DFT results

DFT-PBEsol gives Ba2AgAu (P3m1) a single-crystal elastic constant C44 of 4.24 GPa, a Poisson's ratio (Voigt–Reuss–Hill average) of 0.347, a v_L (polycrystal) of 1.944 km s⁻¹, a transverse sound velocity v_t of the polycrystalline aggregate of 0.942 km s⁻¹ and a θ_D from elastic constants of 91.32 K.
DFT-PBEsol predicts that cubic HfPtZn2 (F-43m) has a single-crystal elastic constant C44 of 63.92 GPa and a Poisson's ratio (Voigt–Reuss–Hill average) of 0.426.
PET-OMat-S (machine-learned potential) predicts that tetragonal Zr2TiNbGe2 (P-4m2) has a single-crystal elastic constant C44 of 79.44 GPa and a Poisson's ratio (Voigt–Reuss–Hill average) of 0.358.
EAM (force field) predicts that trigonal Co3PtNi2 (P3m1) has a single-crystal elastic constant C44 of 57.15 GPa, a Poisson's ratio (Voigt–Reuss–Hill average) of 0.344, a v_L (polycrystal) of 4.734 km s⁻¹, a transverse sound velocity v_t of the polycrystalline aggregate of 2.310 km s⁻¹ and a θ_D from elastic constants of 340.0 K.
PET-MAD-S 1.6 (machine-learned potential) gives tetragonal Ba2SrCaSb2 (P-4m2) a single-crystal elastic constant C44 of 15.17 GPa, a Poisson's ratio (Voigt–Reuss–Hill average) of 0.246, a v_L (polycrystal) of 3.382 km s⁻¹, a transverse sound velocity v_t of the polycrystalline aggregate of 1.964 km s⁻¹ and a θ_D from elastic constants of 192.0 K.
GFN1-xTB (tight binding) gives Ti4TaC4 (I4/m) a single-crystal elastic constant C44 of 109.3 GPa, a Poisson's ratio (Voigt–Reuss–Hill average) of 0.273, a v_L (polycrystal) of 7.471 km s⁻¹, a transverse sound velocity v_t of the polycrystalline aggregate of 4.178 km s⁻¹ and a θ_D from elastic constants of 638.7 K.
MACE-MPA-0 (machine-learned potential) predicts that hexagonal LiTiNO (P-6m2) has a single-crystal elastic constant C44 of 111.8 GPa and a Poisson's ratio (Voigt–Reuss–Hill average) of 0.360.
GFN1-xTB (tight binding) predicts that tetragonal InAl4P3As2 (I-4m2) has a single-crystal elastic constant C44 of 12.35 GPa, a Poisson's ratio (Voigt–Reuss–Hill average) of 0.370, an empirical-model Hv of 2.864 GPa, a v_L (polycrystal) of 5.182 km s⁻¹, a transverse sound velocity v_t of the polycrystalline aggregate of 2.355 km s⁻¹ and a θ_D from elastic constants of 279.6 K.
DFT-r2SCAN gives cubic Ta2WTi (F-43m) a single-crystal elastic constant C44 of 65.51 GPa, a Poisson's ratio (Voigt–Reuss–Hill average) of 0.369, a v_L (polycrystal) of 4.400 km s⁻¹, a transverse sound velocity v_t of the polycrystalline aggregate of 2.003 km s⁻¹ and a θ_D from elastic constants of 261.1 K.
PET-OMat-S (machine-learned potential) predicts that Cr6AlSi (P4/mmm) has a single-crystal elastic constant C44 of 117.6 GPa, a Poisson's ratio (Voigt–Reuss–Hill average) of 0.212, a v_L (polycrystal) of 6.946 km s⁻¹, a transverse sound velocity v_t of the polycrystalline aggregate of 4.198 km s⁻¹ and a θ_D from elastic constants of 595.8 K.
PET-OMat-S (machine-learned potential) gives hexagonal ScCu2Al3 (P6/mmm) a single-crystal elastic constant C44 of 72.00 GPa, a Poisson's ratio (Voigt–Reuss–Hill average) of 0.221, a v_L (polycrystal) of 6.528 km s⁻¹, a transverse sound velocity v_t of the polycrystalline aggregate of 3.905 km s⁻¹ and a θ_D from elastic constants of 511.2 K.
MACE-MPA-0 (machine-learned potential) predicts that hexagonal Ti2Zn (P63/mmc) has a single-crystal elastic constant C44 of 52.94 GPa, a Poisson's ratio (Voigt–Reuss–Hill average) of 0.278, a v_L (polycrystal) of 5.842 km s⁻¹, a transverse sound velocity v_t of the polycrystalline aggregate of 3.242 km s⁻¹ and a θ_D from elastic constants of 425.0 K.
DFT-PBEsol gives hexagonal CsPdH3 (P63/mmc) a single-crystal elastic constant C44 of 3.24 GPa and a Poisson's ratio (Voigt–Reuss–Hill average) of 0.315.
PET-MAD-S 1.6+D3(BJ) (machine-learned potential) gives tetragonal CsSrH2F (P4/mmm) a single-crystal elastic constant C44 of 14.15 GPa, a Poisson's ratio (Voigt–Reuss–Hill average) of 0.216, a v_L (polycrystal) of 3.755 km s⁻¹, a transverse sound velocity v_t of the polycrystalline aggregate of 2.260 km s⁻¹ and a θ_D from elastic constants of 265.7 K.
DFT-PBEsol predicts that tetragonal AgAsN2 (I-42d) has a single-crystal elastic constant C44 of 51.68 GPa, a highest phonon frequency at q = 0 for the cell used in the calculation of 812.4 cm⁻¹, a Poisson's ratio (Voigt–Reuss–Hill average) of 0.361, a v_L (polycrystal) of 5.467 km s⁻¹, a transverse sound velocity v_t of the polycrystalline aggregate of 2.548 km s⁻¹ and a θ_D from elastic constants of 366.6 K.
DFT-PBEsol predicts that cubic V6ZnAu (Pm-3) has a single-crystal elastic constant C44 of 57.06 GPa, a largest local spin magnetic moment μ_spin of 0.221 Bohr magnetons, a Poisson's ratio (Voigt–Reuss–Hill average) of 0.333, a v_L (polycrystal) of 5.812 km s⁻¹, a transverse sound velocity v_t of the polycrystalline aggregate of 2.910 km s⁻¹ and a θ_D from elastic constants of 408.3 K.
DFT-PBEsol gives trigonal Na2NiO2 (P-3m1) a single-crystal elastic constant C44 of 1.79 GPa, a largest local spin magnetic moment μ_spin of 1.011 Bohr magnetons and a Poisson's ratio (Voigt–Reuss–Hill average) of 0.386.
rVV10 predicts that rhombohedral SrHgAsI (R-3m) has a single-crystal elastic constant C44 of 6.12 GPa and a Poisson's ratio (Voigt–Reuss–Hill average) of 0.320.
DFT-PBEsol gives rhombohedral GaAl4PSb4 (R3m) a single-crystal elastic constant C44 of 27.56 GPa, a Poisson's ratio (Voigt–Reuss–Hill average) of 0.269, an empirical-model Hv of 4.736 GPa, a v_L (polycrystal) of 4.835 km s⁻¹, a transverse sound velocity v_t of the polycrystalline aggregate of 2.716 km s⁻¹ and a θ_D from elastic constants of 299.3 K.
MACE-MPA-0 (machine-learned potential) predicts that tetragonal Nb4CuGa (I422) has a single-crystal elastic constant C44 of 58.44 GPa, a Poisson's ratio (Voigt–Reuss–Hill average) of 0.354, a v_L (polycrystal) of 5.240 km s⁻¹, a transverse sound velocity v_t of the polycrystalline aggregate of 2.488 km s⁻¹ and a θ_D from elastic constants of 325.2 K.
MACE-MPA-0 (machine-learned potential) predicts that tetragonal Ba2SeH2 (I4/mmm) has a single-crystal elastic constant C44 of 15.30 GPa, a Poisson's ratio (Voigt–Reuss–Hill average) of 0.276, a v_L (polycrystal) of 3.635 km s⁻¹, a transverse sound velocity v_t of the polycrystalline aggregate of 2.021 km s⁻¹ and a θ_D from elastic constants of 229.1 K.
PET-MAD-S 1.6 (machine-learned potential) predicts that tetragonal Zr4Hf3TiGe4 (I-42m) has a single-crystal elastic constant C44 of 47.81 GPa, a Poisson's ratio (Voigt–Reuss–Hill average) of 0.348, a v_L (polycrystal) of 4.250 km s⁻¹, a transverse sound velocity v_t of the polycrystalline aggregate of 2.050 km s⁻¹ and a θ_D from elastic constants of 254.1 K.
HISS predicts that tetragonal MgCoGa (I4mm) (remark: doubtful) has a single-crystal elastic constant C44 of 63.28 GPa, a Poisson's ratio (Voigt–Reuss–Hill average) of 0.126, a v_L (polycrystal) of 4.374 km s⁻¹, a transverse sound velocity v_t of the polycrystalline aggregate of 2.861 km s⁻¹ and a θ_D from elastic constants of 374.0 K.
PET-OMat-S+D3(BJ) (machine-learned potential) predicts that tetragonal Mg2AuGaSe4 (I-42m) has a single-crystal elastic constant C44 of 19.55 GPa, a Poisson's ratio (Voigt–Reuss–Hill average) of 0.367, a v_L (polycrystal) of 3.871 km s⁻¹, a transverse sound velocity v_t of the polycrystalline aggregate of 1.776 km s⁻¹ and a θ_D from elastic constants of 203.6 K.
Stillinger-Weber (force field) gives trigonal ordered HgS0.625Te0.375 (P3m1) a single-crystal elastic constant C44 of 16.97 GPa, a Poisson's ratio (Voigt–Reuss–Hill average) of 0.359, a v_L (polycrystal) of 3.094 km s⁻¹, a transverse sound velocity v_t of the polycrystalline aggregate of 1.450 km s⁻¹ and a θ_D from elastic constants of 160.2 K.
SevenNet-l3i5 (machine-learned potential) gives AgAuCu2Sn8 (I4/mmm) a single-crystal elastic constant C44 of 1.32 GPa and a Poisson's ratio (Voigt–Reuss–Hill average) of 0.457.
PET-MAD-S 1.6+D3(BJ) (machine-learned potential) gives trigonal IrTeI (P3m1) a single-crystal elastic constant C44 of 11.91 GPa and a Poisson's ratio (Voigt–Reuss–Hill average) of 0.269.
MACE-MPA-0 (machine-learned potential) predicts that hexagonal NbRuB (P-62m) has a single-crystal elastic constant C44 of 150.5 GPa, a Poisson's ratio (Voigt–Reuss–Hill average) of 0.317, a v_L (polycrystal) of 6.878 km s⁻¹, a transverse sound velocity v_t of the polycrystalline aggregate of 3.563 km s⁻¹ and a θ_D from elastic constants of 513.9 K. Experiment gives NbRuB (Pmma) a Debye temperature of 468 K (from the low-temperature heat capacity).
PET-OMAD-S (machine-learned potential) predicts that rhombohedral ordered HgSe0.8Te0.2 (R3m) has a single-crystal elastic constant C44 of 10.75 GPa, a Poisson's ratio (Voigt–Reuss–Hill average) of 0.380, a v_L (polycrystal) of 2.805 km s⁻¹, a transverse sound velocity v_t of the polycrystalline aggregate of 1.236 km s⁻¹ and a θ_D from elastic constants of 133.8 K.
PET-OMAD-S (machine-learned potential) gives TiNbCN (P4/mmm) a single-crystal elastic constant C44 of 121.8 GPa, a Poisson's ratio (Voigt–Reuss–Hill average) of 0.261, a v_L (polycrystal) of 8.530 km s⁻¹, a transverse sound velocity v_t of the polycrystalline aggregate of 4.849 km s⁻¹ and a θ_D from elastic constants of 738.5 K. In experiments on TiNbCN (alloy, Fm-3m), the Poisson's ratio is 0.22 (sound velocity).
HISS+SOC predicts that SrAg2Te2 (P-3m1) (remark: doubtful: the cell is unstable against strain in DFT) has a single-crystal elastic constant C44 of 5.02 GPa and a Poisson's ratio (Voigt–Reuss–Hill average) of 0.375.
MACE-MPA-0 (machine-learned potential) gives tetragonal RbBa2SbO (P4/mmm) a single-crystal elastic constant C44 of 15.72 GPa, a Poisson's ratio (Voigt–Reuss–Hill average) of 0.262, a v_L (polycrystal) of 3.608 km s⁻¹, a transverse sound velocity v_t of the polycrystalline aggregate of 2.048 km s⁻¹ and a θ_D from elastic constants of 212.6 K.